formula & symmetry & case & method & result & experimental value \\
\hline
Ni₃Zn₂Al & P4/mmm, no. 123 & (101) slab, 10.7 Å film & DFT (PBE) & mean NN distance 2.462 Å; distance between the top and bottom atomic planes of the slab 9.722 Å; shortest interatomic distance 2.396 Å & - \\
Sr₄CaCl₁₀ & Immm, no. 71 & neutral interstitial calcium (Caᵢ), 30-atom cell, from the pure elements & DFT (PBEsol) & formation energy E_f 2.0 eV & - \\
platinum (Pt) & - & (110) slab, 4.2 Å film & DFT (r2SCAN) & E_surf 2.2 J m-2 & Pt (Fm-3m): mean surface energy 2.28 J/m² (at the melting point) \\
ZrSn₃Se₃S₅ & P1, no. 1 & - & PBE+D3(BJ) & electron band mass 0.48 mₑ & - \\
Ti₂Pt₃Se₁₀ & P-3m1, no. 164 & aluminum incorporated on the platinum sublattice (AlPt) (site 1 of 2), 11.1% Al & rev-vdW-DF2 & electronic density of states near the Fermi level (within about 0.4 eV) 0.293 states/eV per atom & - \\
molybdenum monophosphide (MoP) & P-6m2, no. 187 & - & DFT (PBEsol) & mean atomic volume 14 A^3/atom & volume 14.35 Å³/atom (diffraction) \\
Sr₂ScTaO₆ & Fm-3m, no. 225 & - & DFT (PBEsol) & bulk elastic modulus 167 GPa & - \\
CoNiSi4 & P4/nmm & - & DFT (PBE) & electronic density of states near the Fermi level (within about 0.4 eV) 0.205 states/eV per atom & - \\